Calculations on a two-dimensional structure of NbWTeS3 with DFT-LDA (remark: doubtful) yield a work function of 5.91 eV.
Calculations on the (11-20) surface of RuIr [P-6m2] (8.1 Å film) with DFT (PBEsol) yield a work function of 4.85 eV.
With DFT (PBEsol), we obtain for an orthorhombic Hf2NbN3(001) slab [Immm] (d_slab = 19.0 Å) a work function of 3.55 eV.
With rev-vdW-DF2, we obtain for a rhombohedral WSiC2(11-20) slab [R3m] (d_slab = 4.6 Å) a work function of 4.70 eV.
With DFT (PBE), we obtain for a hexagonal TiReSi(10-10) slab [P-62m] (d_slab = 19.5 Å) a work function of 4.26 eV.
Calculations on a slab model of the (11-20) surface of MoN (thickness ~7 Å, V replacing the outermost Mo atoms) with DFT (PBE) yield a work function of 3.92 eV.
With DFT (PBEsol), we obtain for a rhombohedral ordered Hf0.5Zr0.5C(10-10) slab [R-3m] (d_slab = 4.7 Å) a work function of 3.90 eV.
Calculations on a two-dimensional structure of monoclinic HfTaSe4 [C2/m] (number of layers: 2) with DFT-LDA yield a work function of 4.97 eV.
Calculations on the (110) surface of Nb [Im-3m] (4.7 Å film) with DFT (PBE) yield a work function of 4.42 eV. Measurements on it find a work function of 4.63 eV ((110) face).
Calculations on a rhombohedral TiAl4(11-20) slab [R-3m] (d_slab = 7.3 Å) with DFT (PBE) yield a work function of 3.76 eV.
With DFT (PBEsol), we obtain for the (001) surface of MnP-type CrP [Pnma] (5.9 Å film) (remark: doubtful) a work function of 4.87 eV.
Calculations on an orthorhombic Te(100) slab [Cmmm] (d_slab = 6.8 Å) with DFT-LDA (remark: doubtful) yield a work function of 4.91 eV. Measurements on Te (P3121) find a work function of 4.95 eV.
Calculations on a rutile VO2(100) slab (d_slab = 11.5 Å) with vdW-DF-cx yield a work function of 5.77 eV. In the lab, VO2 (P21/c) shows a work function of 4.81 eV.
With DFT (PBE), we obtain for an orthorhombic CoB(100) slab [Pnma] (d_slab = 10.2 Å) a work function of 4.35 eV.
Calculations on an orthorhombic ordered W0.5Mo0.5(010) slab [Cmme] (d_slab = 6.7 Å) with DFT (PBEsol) yield a work function of 4.87 eV.
With DFT (PBEsol), we obtain for a tetragonal PtNi4Al5(110) slab [P4/mmm] (d_slab = 4.1 Å) a work function of 4.89 eV.
With DFT (PBEsol), we obtain for a tetragonal NbRuAl2(100) slab [I-4m2] (d_slab = 3.9 Å) a work function of 3.98 eV.
Calculations on a monoclinic CuMgS2(100) slab [C2/m] (d_slab = 6.7 Å) with DFT (PBEsol) yield a work function of 5.30 eV.
Calculations on a WC-type WN(11-20) slab (d_slab = 4.3 Å) with rev-vdW-DF2 yield a work function of 4.69 eV. When WN (phase not stated) is measured, the work function is 5 eV (capacitor top electrode material).
Calculations on the (0001) surface of rhombohedral Bi [R-3m] (11.6 Å film) with DFT (PBEsol) yield a work function of 4.27 eV. Experimentally, Bi (R-3m) has a work function of 4.22 eV (relatively uncertain value, photoemission).
Calculations on the (100) surface of ZrTiN [Pmn21] (4.7 Å film) with DFT (PBEsol) yield a work function of 3.43 eV.
With DFT-LDA, we obtain for tin incorporated on the antimony sublattice (Sn_Sb) (site 2 of 3) in a sheet of BiSb3S3Te3 (1 of 6 replaced) (remark: doubtful) a work function of 5.22 eV.
Calculations on a trigonal CoAl2(11-20) slab [P-3m1] (d_slab = 4.1 Å) with DFT (PBEsol) yield a work function of 4.23 eV.
Calculations on the (001) surface of NiH [Fm-3m] (9.2 Å film) with DFT (PBE) yield a work function of 4.63 eV.
With DFT-LDA, we obtain for the (110) surface of Co2PdNi2 [I4mm] (7.1 Å film) a work function of 5.20 eV.
Calculations on bromine incorporated on the sulfur sublattice (Br_S) in a sheet of WSSe (1 of 12 replaced) with DFT (PBE) (remark: doubtful) yield a work function of 3.77 eV.
Calculations on a monoclinic W2Mo(110) slab [C2/m] (d_slab = 9.0 Å) with DFT (PBE) yield a work function of 3.96 eV.
Calculations on a slab model of the (110) surface of FeCo (thickness ~8 Å, Al replacing the outermost Co atoms) with DFT (PBE) yield a work function of 4.43 eV.
Calculations on the (111) surface of Pd [Fm-3m] (8.9 Å film) with DFT (PBE) yield a work function of 5.19 eV. Measurements on it find a work function of 5.55 eV ((111) face).
With r2SCAN meta-GGA, we obtain for an alpha-Sr2VO4(001) slab [I4/mmm] (d_slab = 18.8 Å) a work function of 2.00 eV.
With PW91, we obtain for a WC-type CrC(11-20) slab [P-6m2] (d_slab = 8.0 Å) (remark: doubtful) a work function of 4.26 eV.
Calculations on an orthorhombic ordered Hf0.5Ti0.5Si2(110) slab [F222] (d_slab = 8.5 Å) with PW91 yield a work function of 4.13 eV.